Calculated properties

crystal	symmetry	case	method	remark	result	lab value
tetragonal Mn<sub>2</sub>GaAlGe<sub>2</sub>	P4mm	-1.6% equibiaxial strain in (110)	MACE-MPA-0 (machine-learned potential)	-	strain energy 5.252 meV atom⁻¹; mean in-plane stress (negative in compression) -3.651 GPa	-
trigonal ordered Sc<sub>0.5</sub>Al<sub>0.5</sub>N	P3m1	-	PBE0	-	theoretical smallest direct gap 5.252 eV	-
trigonal In<sub>3</sub>P<sub>2</sub>As	P3m1	-	r2SCAN+D3(BJ)	-	volume per atom 26.2 Å³ per atom	-
tetragonal TaNb<sub>2</sub>VO<sub>10</sub>	P-4	-1.2% equibiaxial strain in (001)	PBEsol	doubtful	CBM effective mass 1.13 m_e	-
PbCu2O2	I41/amd	-	SevenNet-l3i5 (machine-learned potential)	-	lowest zone-center optical phonon frequency (negative if imaginary) -176.6 cm^-1	-
orthorhombic Fe<sub>9</sub>Pt<sub>2</sub>Ge	Cmmm	uniaxial strain ∥ [100]: -0.5%	PBE	-	volume per atom 12.6 Å³ per atom	-
monoclinic BaCaMg<sub>4</sub>P<sub>4</sub>	P2/m	+3% equibiaxial strain in (100)	r2SCAN	doubtful	strain energy 15.99 meV atom⁻¹	-
orthorhombic Co<sub>8</sub>Zn<sub>5</sub>B<sub>4</sub>	Cmmm	-	PBE	-	volume per atom 10.1 Å³ per atom	-
artroeite (H<sub>2</sub>PbAlO<sub>2</sub>F<sub>3</sub>)	-	-	PBE	-	longest O–X distance (X = first-shell neighbor) 0.984 Å	-
Cd2Cr3O8	P-1	-	PBE+U	-	net magnetic moment μ 0.00 μB per atom	-
trigonal TiSi<sub>5</sub>C<sub>6</sub>	P31m	-	PBE	-	harmonic mean of the directional hole effective masses 1.568 m_e	-
Ti2RuAl	P4/mmm	-	PW91	-	N(E) within ~0.2 eV of E<sub>F</sub> 0.916 states/eV per atom; ⟨v<sub>F</sub>⟩ 2.642 10⁵ m/s	-
Au	Fm-3m	-	PBE	-	C44 26.40 GPa; ν (Hill average) 0.437; aggregate compressional wave velocity V<sub>P</sub> 3.013 km s⁻¹; v<sub>t</sub> (polycrystal) 1.007 km s⁻¹; elastic-constant Debye temperature T<sub>D</sub> 130.3 K	C44 42 GPa (cubic, single crystal, 296.5 K), Poisson's ratio 0.42 (fcc, as drawn), longitudinal speed of sound 3.24 km/s (approximate), transverse speed of sound 1200 m/s (293 K, hard-drawn), Debye temperature 165 K (compiled low-temperature limit)
CoPtGeSi	P21	-	PBE	-	unit cell dimension a 4.879 Å; lattice constant b 4.586 Å; lattice parameter c 5.022 Å; mass per unit volume 10.64 g/cm3; ⟨d<sub>NN</sub>⟩ 2.394 Å; lattice angle β of the conventional cell 99.74 °	-
trigonal SnPb<sub>2</sub>Si<sub>3</sub>Ge<sub>6</sub>	P31m	-1.6% equibiaxial strain in (0001)	PET-OMat-S (machine-learned potential)	-	volume per atom 26.2 Å³ per atom	-
trigonal MgFeTe<sub>2</sub>	P3m1	-	PET-OMat-S (machine-learned potential)	-	ΔE<sub>f</sub> -0.25 eV/atom	-